Computed values

- LiGaSe2 (space group Pna21, no. 33): r2SCAN+D4 volume 23 Å³/atom; vs experiment: volume = 22.98 Å³/atom (diffraction)
- 1T-TiTe2 (space group P-3m1): OFR2 volume 27 Å³/atom; vs experiment: volume = 26.76 Å³/atom (diffraction)